Simulation summary

AgInSe2 (space group R-3m) was studied in DFT-r2SCAN, where its volume equals 22.6 Å³ per atom. Experiment gives AgInSe2 (I-42d) a volume of 27.27 Å³/atom (diffraction).